Simulation summary

In the lab, CuSCN (P63mc) shows a band gap of 3.6 eV. Within hybrid DFT (HSE06), hexagonal beta-cuprous thiocyanate is found to have a theoretical band gap of 3.20 eV.
Ba2CuTeO6 (space group #139) was studied in hybrid DFT (HSE06), where its theoretical band gap equals 2.97 eV.
Within DFT (r2SCAN), Ta3GaN (space group #221) is found to have a theoretical band gap of 0.00 eV.
Within hybrid DFT (HSE06), cubic antiperovskite Mg3AsN is found to have a theoretical band gap of 2.31 eV.
BiInS2 (space group #63) was studied in hybrid DFT (HSE06), where its theoretical band gap equals 0.00 eV.
Ag2SnSeS2 (space group #36) was studied in hybrid DFT (HSE06), where its theoretical band gap equals 1.04 eV.
As measured, ZnAs2 (P21/c) has a band gap of 0.9 eV (298 K). monoclinic zinc diarsenide was studied in DD-r2SCANH with spin-orbit coupling, where its theoretical band gap equals 0.91 eV.
K2NaAlO3 (space group #67) was studied in DFT (r2SCAN), where its theoretical band gap equals 3.83 eV.
CoPTe (space group #61) was studied in DFT (r2SCAN), where its theoretical band gap equals 0.43 eV.
Within DFT (r2SCAN), Gd3SbO3 (space group #12) is found to have a theoretical band gap of 0.80 eV.
CaGa2SnN4 (space group I-42m) was studied in GW (G0W0 from HSE06), where its theoretical band gap equals 2.63 eV.
Within hybrid DFT (HSE06), 1:2 ordered perovskite barium calcium tantalate is found to have a theoretical band gap of 4.85 eV.